| Crystal | Space group | Case | Functional | Result | lab value |
|---|---|---|---|---|---|
| monoclinic K3BP2 | #15 | (1 1 0) surface, film thickness 6.2 Å | HSE | calculated band gap 1.83 eV | - |
| monoclinic FeMn3P2 | #6 | Cr-on-Fe substitution, site fraction 1/4 | PET-OMat-S (machine-learned potential) | ΔE_sub 0.60 eV | - |
| monoclinic NbZr5C5 | #12 | - | GGA-PBEsol | lowest Γ-point phonon frequency excluding acoustic modes (imaginary reported as negative) 167.3 1/cm | - |
| Ba2YPdO6 | Fm-3m | neutral Ba interstitial, 40-atom cell, from the pure elements | PET-OMat-S (machine-learned potential) | energy of formation 3.41 eV | - |
| antifluorite dimagnesium silicide | - | (1 1 1) surface, film thickness 7.3 Å | r²SCAN | calculated band gap 1.00 eV | bulk Mg2Si (Fm-3m): band gap = 0.77 eV (extrapolated to 0 K) |
| monoclinic potassium iododichloride | #15 | (0 0 1) surface, film thickness 13.0 Å | HSE | VBM depth below vacuum 7.02 eV | - |
| In2SnTeO8 | Cmmm | - | MACE-MPA-0 (machine-learned potential) | Hill shear modulus 67.11 GPa; Young's modulus (Voigt–Reuss–Hill average) 175.0 GPa; Poisson's ratio (Voigt–Reuss–Hill average) 0.304; longitudinal sound velocity vl (polycrystalline) 6.066 km/s; S-wave velocity of the polycrystalline material 3.221 km/s; Debye temperature from elastic wave velocities 456.7 K | - |
| NbNi | P4/mmm | (110) surface, 9.6 Å film | r²SCAN | density of states within about 0.2 eV of the Fermi energy 0.987 states/eV per atom | - |
| Ca5PdAg4 | P4/mmm | (101) surface, 10.6 Å film | HSE | density of states within about 0.2 eV of the Fermi energy 0.439 states/eV per atom | - |
| tetragonal InB3P4 | #115 | - | GGA-PBEsol | density of states within about 0.4 eV of the Fermi energy 0.134 states/eV per atom | - |
| Ta4WSe10 | - | Sb substituting for Ta (site 4 of 4) in a sheet, 1 in 8 | vdW-DF2 | density of states within about 0.4 eV of the Fermi energy 0.450 states/eV per atom | - |
| TiMo3S4Se4 | P3m1 | Br substituting for S (site 1 of 4), 1 in 16 | HISS | density of states within about 0.4 eV of the Fermi energy 0.141 states/eV per atom | - |